First-principles data

NiPd (11-20) in R-3m, 5.3 Å film | DFT-PBE | density of states N(E) averaged over approximately EF ± 0.2 eV: 1.790 states/eV per atom | spin polarisation of the electronic states near the Fermi level: -85.33 % | maximum atom-resolved spin moment: 0.964 μB
ordered Hf0.75Zr0.25O2 in I-42m, neutral hafnium vacancy (V(Hf)) (site 2 of 2), 24-atom cell, from the pure elements | DFT-PBEsol | defect formation enthalpy ΔHf: 17.06 eV
NbNiAl2 in I-4m2, gallium-for-aluminum substitution (Ga(Al)) (site 2 of 2), 1 in 18 | DFT-PBEsol | substitution energy E_sub: 0.03 eV
TaTiRu3Co3 in P4mm | DFT-r2SCAN | density of states N(E) averaged over approximately EF ± 0.4 eV: 1.140 states/eV per atom
ordered Hf0.5Ti0.5Ge (010) in Amm2, 3.8 Å film | DFT (LDA) | E_vac − EF: 4.06 eV
GeSi3C3Sn in Pmm2 | GFN1-xTB (tight binding) | density of states N(E) averaged over approximately EF ± 0.4 eV: 0.170 states/eV per atom
GaN (10-10), 5.5 Å film | HSE06@PBE | theoretical direct band gap: 3.152 eV [lab value: bulk GaN (wurtzite, P63mc): band gap 3.4 eV (optical)]
CuMgZnGaS4 in I-4 | DFT-PBE | mixing enthalpy with respect to I-42m CuZn2GaS4 and I-42m CuMg2GaS4: 0.715 meV/atom | directional harmonic mean hole mass ⟨1/mh*⟩⁻¹: 0.644 m_0
Li2F in P-3m1 | DFT-PBE | cell length a: 2.893 Å | lattice parameter c: 5.070 Å | ρ_calc: 1.486 g cm⁻³ | average nearest-neighbor distance ⟨dNN⟩: 2.042 Å | shortest interatomic distance: 2.042 Å
ScInSiGeO7 in P1, neutral interstitial lithium atom (Li(i)), 33-atom cell, from the pure elements | r²SCAN+D3(BJ)-ATM | defect formation enthalpy ΔHf: 0.07 eV
Bi2O2Se in I4/mmm, (101) surface, 11.2 Å film | DFT-PBE | electron affinity: 3.24 eV
Hf2ZrS4Se2 in C2/m, arsenic-for-selenium substitution (As(Se)), 25% As | r²SCAN+D3(BJ) | cell length a: 13.38 Å | unit cell dimension b: 3.653 Å | lattice parameter c: 8.727 Å | average distance from the dopant site to its 3 nearest neighbors: 2.668 Å | relative change in mean atomic volume: -1.723 %
InBP2 in P3m1 | DFT-PBEsol | volume: 17.7 Å³ per atom
Sn2GeSe6 in C2/m, free-standing 2D crystal, 1 layer | PBE+D3(BJ) | formation energy per atom: -0.19 eV per atom
ordered Ta0.5Nb0.5N (100) in Imm2, 10.1 Å film | LAK | E_vac − EF: 4.78 eV
ordered InP0.5As0.5 (110) in I-42d, 4.2 Å film | PBE+D3(BJ) | ionization potential: 5.16 eV